Calculated properties

We ran optB88-vdW on Cu<sub>4</sub>Sn [I4/m] (under biaxial strain of -0.8% in the (001) plane) and found that its cell volume per atom is 13.9 Å^3/atom.
We ran TPSS on LaCo2Ga [R-3m] and found that its density of states within about 0.2 eV of the Fermi energy is 1.379 states/eV per atom, its mean Fermi velocity ⟨v<sub>F</sub>⟩ is 2.209 10⁵ m/s, its near-E<sub>F</sub> spin polarization is -38.03 % and its largest on-site spin moment is 1.196 μ_B.
When Sr2Sc [I4/mmm] is calculated with DFT-PBEsol (remark: doubtful), the basal-plane resistivity due to electron-phonon scattering at 300 K is 121.2 μΩ·cm, the phonon resistivity ρ<sub>ph</sub> parallel to c at T = 300 K is 190.6 μΩ·cm, the electron-phonon interaction constant lambda is 0.364 and the electronic mean free path ℓ at 300 K is 3.272 nm.
Experimentally, CuTaN2 (R-3m) has a volume of 12.38 Å³/atom (293 K, diffraction). We ran DFT-HSE06 on CuTaN2 [I41/amd] and found that its cell volume per atom is 10.9 Å^3/atom.
When Sc2InAl2N5 [R-3m] (-3.6% biaxial strain in the (0001) plane) is calculated with DFT-r2SCAN, the lattice parameter a is 2.974 Å, the lattice parameter c is 38.41 Å, the calculated density is 5.567 g/cm^3, the mean distance to the closest neighbouring atom is 2.109 Å, the shortest bond length from In to its first coordination sphere is 2.261 Å and the distance from indium to the furthest atom in its first coordination sphere is 2.261 Å.
We ran vdW-DF3-opt1 on Al<sub>4</sub>Te<sub>4</sub>BrClI<sub>2</sub> [P1] and found that its E<sub>form</sub> is -0.83 eV per atom.
Measurements on Cs2GeCl6 (Fm-3m) find a volume of 29.56 Å³/atom (diffraction). We ran DFT-PBEsol on Cs2GeCl6 [Fm-3m] and found that its cell volume per atom is 29.6 Å^3/atom.
When VInF<sub>3</sub> [Pm-3m] is calculated with DFT-r2SCAN, the cell volume per atom is 14.6 Å^3/atom.
When K<sub>3</sub>In<sub>2</sub>I<sub>5</sub> [C2/m] is calculated with DFT-r2SCAN, the highest Γ-point phonon frequency of the simulation cell is 117.8 cm⁻¹.
When ZrAgGa<sub>5</sub> [P4/mmm] is calculated with PET-OMat-S (machine-learned potential), the E<sub>form</sub> is -0.17 eV per atom.
We ran optPBE-vdW on WTa<sub>2</sub>V<sub>3</sub>C<sub>3</sub> [P3m1] and found that its E<sub>form</sub> is -0.47 eV per atom.
When CaGaH<sub>5</sub> [P2<sub>1</sub>] (under biaxial strain of +2% in the (001) plane) is calculated with DFT-HSE06, the cell volume per atom is 10.9 Å^3/atom.